Calculated properties

## GaAlNP (Pmm2), +1.5% uniaxial strain along [100], other dimensions held
PBE results
computed band-gap energy: 0.00 eV

## RbNaPb2Cl6 (P4/mmm, no. 123), P = 3 GPa
HSE06+D3(BJ) results
computed band-gap energy: 1.97 eV

## GaAlN2 (R-3m), at 12 GPa
PBEsol results
computed band-gap energy: 2.65 eV

## TiSeTe (P-6m2, no. 187), +3% isotropic strain within the (0001) plane
rev-vdW-DF2 results
computed band-gap energy: 0.00 eV

## FeSi (Pm-3m)
LAK results
computed band-gap energy: 0.00 eV
experiment: FeSi (cubic B20, P213): band gap = 0.07 eV (single crystal, infrared reflectivity)

## K6Cl5I (Cmmm)
HSE06@PBE results
computed band-gap energy: 5.65 eV

## In2GaAlO6 (R3, no. 146), -1.6% isotropic strain within the (0001) plane
WC results
computed band-gap energy: 1.90 eV

## In3GaPSb3 (Amm2, no. 38), in the In3GaAsSb3 lattice
PBEsol results
computed band-gap energy: 0.00 eV

## Pd3NiGe4 (Pm, no. 6), P = 10 GPa
PBEsol results
computed band-gap energy: 0.00 eV

## In3GaSe3S, 2D slab, in-plane strain: -2.4%, biaxial
vdW-DF2 results
computed band-gap energy: 1.86 eV

## perovskite-type RbNbO3 (Amm2, no. 38), uniaxially strained by +2.4% along [001]
GW (G0W0@PBE) results
computed band-gap energy: 3.85 eV

## ScAlO3 (R32, no. 155)
PBE0 results
computed band-gap energy: 7.06 eV

## Ta5NbN6 (Cm, no. 8), P = 5 GPa
PBE results
computed band-gap energy: 0.00 eV

## ZrTiV2N4 (P2/m)
PBEsol results
remark: doubtful
computed band-gap energy: 0.00 eV

## ZnSiN2 (R3m, no. 160)
LDA results
computed band-gap energy: 0.98 eV

## Ge3Sb4 (P31c, no. 159)
HSE03 results
computed band-gap energy: 0.00 eV

## HfVNb2N4 (P2/m, no. 10)
LDA results
computed band-gap energy: 0.00 eV

## KCaZrNbO6 (F-43m, no. 216)
r2SCAN results
computed band-gap energy: 2.85 eV

## Ge5Si3 (P3m1), at 4 GPa
HSE06 results
computed band-gap energy: 0.79 eV

## Li2PdH4 (I4/mmm, no. 139), +3% isotropic strain within the (001) plane
HSE06@PBE results
computed band-gap energy: 2.46 eV

## VW2MoSi8 (Cmmm, no. 65)
SCAN results
computed band-gap energy: 0.00 eV

## rock salt ZnO, -0.5% isotropic strain within the (001) plane
HSE06 results
computed band-gap energy: 2.70 eV
experiment: unstrained ZnO (wurtzite, P63mc): band gap = 3.4 eV (300 K)

## BaSb2 (C2/m, no. 12)
r2SCAN results
computed band-gap energy: 0.00 eV

## HfZrNb2O8 (Pm), +1.5% uniaxial strain along [001]
PBE results
computed band-gap energy: 0.00 eV